| crystal | space group | system | observed | theory | remark | result |
|---|---|---|---|---|---|---|
| LiO2Cl | P42/ncm | - | volume 14.35 Å³/atom (293 K, diffraction) | r2SCAN+D3(BJ) | - | cell volume per atom 13.5 Å^3/atom |
| Ni2 Pt2 Ru1 Si5 | P4mm | - | - | RPA@r2SCAN | doubtful: it includes the strain energy of another functional's geometry | enthalpy of formation -0.18 eV/atom |
| Ga4Al2PSb5 | P3m1 | +2.25% uniaxial strain along [1-100] | - | SevenNet-0 (machine-learned potential) | - | cell volume per atom 28.5 Å^3/atom |
| alpha-oxygen | C2/m | pressurized to 3 GPa | - | mBJ | - | highest spin magnetic moment among all atomic sites 0.886 Bohr magnetons |
| C1 La2 Mg2 Sb2 | I4/mmm | - | - | DFT (r2SCAN) | - | mass density 5.468 g/cm^3; mean nearest-neighbour distance 2.627 angstrom; cell parameter a 4.622 angstrom; lattice constant c 16.55 angstrom; ⟨d⟩ from the C site to its 6 NNs 2.375 angstrom |
| Sc1 Se1 Y1 | P4/nmm | - | - | SG4 | - | lowest optical phonon frequency at Γ (imaginary shown as negative) 111.2 1/cm |
| InPS3Se | P1 | - | - | DFT (r2SCAN) | - | harmonic mean of the directional hole effective masses 0.817 m₀; shear modulus (VRH average) 12.71 GPa; Hill-averaged Young's modulus 31.86 GPa; polycrystalline Poisson's ratio ν (Hill average) 0.253; longitudinal sound speed in the polycrystalline material 3.349 km s⁻¹ |
| Au8 Pd3 | C2/m | - | - | DFT (PBEsol) | - | enthalpy of formation -0.09 eV/atom |